Calculated properties

| Compound | Symmetry | Case | Theory | Remark | Result | measured |
|---|---|---|---|---|---|---|
| CaZrPd2 | P4/mmm, #123 | - | PET-OMat-S (machine-learned potential) | - | formation energy per atom -0.69 eV per atom | - |
| Ba4SbAs3O14 | C2/m, #12 | - | hybrid DFT (HSE06) | doubtful: it includes the strain energy of another functional's geometry | energy relative to the composition-weighted average of Ba2Sb2O7 and Ba2As2O7 in their Imma forms -16.07 meV/atom | - |
| Sc3BiSeTe5 | Cm, #8 | +1% isotropic strain within the (100) plane | r2SCAN+rVV10 | - | frequency of the lowest Γ-point optical mode (negative values denote imaginary frequencies) 44.20 cm⁻¹ | - |
| Ta3Nb5AlGaGe2 | P1, #1 | - | DFT (r2SCAN) | - | Nb–neighbour distance averaged over the 15 closest atoms 3.074 Å | - |
| SrHfIrAl | F-43m, #216 | - | hybrid DFT (HSE06) | - | electron band mass 0.72 m₀ | - |
| Sb2S3 | P21/c, #14 | -0.8% isotropic strain within the (010) plane | rVV10 | - | volume per atom 26.3 Å³/atom | unstrained Sb2S3 (Pnma): volume = 24.37 Å³/atom (diffraction) |
| In2As2STe5 | R3m, #160 | - | hybrid DFT (HSE06) | - | computed minimum direct band gap 0.943 eV | - |
| CuAl | P6/mmm, #191 | - | DFT (r2SCAN) | - | volume per atom 14.9 Å³/atom | CuAl (C2/m): volume = 14.03 Å³/atom (diffraction) |
| Cu2InGaTe2Se2 | Fmm2, #42 | - | hybrid DFT (HSE06) | - | volume per atom 26.2 Å³/atom | - |
| CdI2-type SiS2 | - | -1.5% isotropic strain within the (0001) plane | BEEF-vdW | without LO-TO splitting | top zone-centre optical mode 581 cm⁻¹ | unstrained SiS2 (bulk chain structure of edge-sharing tetrahedra, Ibam): highest zone-centre phonon = 630 cm⁻¹ (Raman) |
| Mg3ZnSi4O12 | C2, #5 | - | SevenNet-0 (machine-learned potential) | - | bulk modulus B 101 GPa | - |
| TiS | P-6m2, #187 | +0.75% shear deformation between [1-100] and [0001] | hybrid DFT (HSE06) | - | density of states within about 0.2 eV of the Fermi energy 0.102 states/eV per atom; energy difference ΔE with respect to the unstrained lattice 0.403 meV/atom; shear stress τ 1.190 GPa | - |
| SrMgZnIn2 | I-4m2, #119 | - | MACE-MPA-0 (machine-learned potential) | - | frequency of the lowest Γ-point optical mode (negative values denote imaginary frequencies) 46.83 cm⁻¹ | - |
| CaZnGa2Al | I-4m2, #119 | +1.5% isotropic strain within the (001) plane | HISS | - | computed band-gap energy 0.00 eV | - |
| Mg4Pt2SnGe | P-6m2, #187 | - | DFT (PBEsol) | - | frequency of the lowest Γ-point optical mode (negative values denote imaginary frequencies) 54.97 cm⁻¹ | - |
| Hf4AuGeC2 | P-6m2, #187 | - | PET-OMAD-S (machine-learned potential) | without LO-TO splitting | top zone-centre optical mode 584 cm⁻¹ | - |